DFT results

Zr2CuAsP in P3m1 (pressurized to 5 GPa) was studied in DFT-r2SCAN, where its V/N equals 16.7 Å³ per atom.
Within rev-vdW-DF2, EuOI (europium oxyiodide) in P4/nmm is found to have a V/N of 24.4 Å³ per atom. Measurements on it find a volume of 24.41 Å³/atom (diffraction).
Nb10Mo in C2/m (pressurized to 6 GPa) was studied in DFT-r2SCAN, where its V/N equals 17.2 Å³ per atom.
Within DFT-PBEsol, TaMo2B2 in P4/mbm (+0.8% isotropic strain within the (001) plane) is found to have a V/N of 11.7 Å³ per atom.
GeSi5 in P3m1 (under uniaxial strain of +1.2% in the [11-20] direction) was studied in DFT-r2SCAN, where its V/N equals 20.7 Å³ per atom.
ordered Sr3Al0.5Ga0.5O in P4/mmm (P4/mmm ordered phase, 33% dissimilar pairs) was studied in BEEF-vdW, where its V/N equals 28.0 Å³ per atom.
Within PET-OMat-S (machine-learned potential), Ba3Sn2Ge2 in Immm is found to have a V/N of 35.2 Å³ per atom.
Within SG4, ordered CdSn0.5Ge0.5P2 in Aem2 is found to have a V/N of 23.5 Å³ per atom.
Within CHGNet 0.3.0 (machine-learned potential), Na3CrO4 in I-42m is found to have a V/N of 14.4 Å³ per atom.
Within DFT-PBEsol, Co5Ni3 in Cmmm (+0.75% uniaxial strain along [100]) is found to have a V/N of 10.4 Å³ per atom.
ordered Cd0.25Hg0.25Zn0.5Te in Aem2 (Cm ordered phase, 62% dissimilar pairs) was studied in Stillinger-Weber (force field), where its V/N equals 31.0 Å³ per atom.
Cd3Mg2Se3Te2 in R3m (at 4 GPa) was studied in SevenNet-0 (machine-learned potential), where its V/N equals 23.2 Å³ per atom.
Tl2Te (thallium(I) telluride) in P-3m1 (+3% isotropic strain within the (0001) plane) was studied in MACE-MPA-0 (machine-learned potential), where its V/N equals 39.0 Å³ per atom. Experimentally, unstrained Tl2Te (C2/c) has a volume of 32.68 Å³/atom (293 K, diffraction).
Within r²SCAN+rVV10, Ge2Bi2S2Te3 in R3m (+0.8% isotropic strain within the (0001) plane) is found to have a V/N of 28.5 Å³ per atom.
Within DFT-r2SCAN, Mg7MnO8 in P4/mmm (under uniaxial strain of +1% in the [110] direction) is found to have a V/N of 9.5 Å³ per atom.
Within DFT-r2SCAN, Mn3CP in Cmcm is found to have a V/N of 10.8 Å³ per atom.
ordered Mg0.5Hg0.5Se in Cm was studied in DFT-HSE06, where its V/N equals 27.9 Å³ per atom.
Within DFT-HSE06, NiPt2Cu3 in Pmmm (remark: doubtful) is found to have a V/N of 13.1 Å³ per atom.
AgCu in P4/mmm (under uniaxial strain of +1% in the [100] direction) was studied in BEEF-vdW, where its V/N equals 15.5 Å³ per atom.
Within DFT-PBEsol, Ru3ZnSn2 in P4/mmm (pressurized to 9 GPa) is found to have a V/N of 14.6 Å³ per atom.
InCuGaF6 in P312 was studied in PET-MAD-S 1.6 (machine-learned potential), where its V/N equals 13.7 Å³ per atom.
Within HISS, ScSb in P63/mmc (started as NiAs type) is found to have a V/N of 25.8 Å³ per atom. As measured, ScSb (Fm-3m) has a volume of 25.14 Å³/atom (diffraction).
Within DFT-PBEsol, Cd4SnSiO8 in P2/m (at 1.5 GPa) is found to have a V/N of 11.7 Å³ per atom.
VMoS2Se2 in R3m (-2.4% isotropic strain within the (0001) plane) was studied in r²SCAN+D3(BJ), where its V/N equals 18.2 Å³ per atom.